Calculated properties

Q: What does PBE give for zinc-blende aluminum arsenide (F-43m) (ε_[001] = +4.5%, uniaxial)?
A: The average volume per atom is 24.0 Å^3/atom.
Experiment gives unstrained AlAs (F-43m) a volume of 22.67 Å³/atom (diffraction).

Task: estimate the PBEsol result for Cd2ZnSeTe2 (I-4m2).
Answer: elastic-constant Debye temperature T_D 186.0 K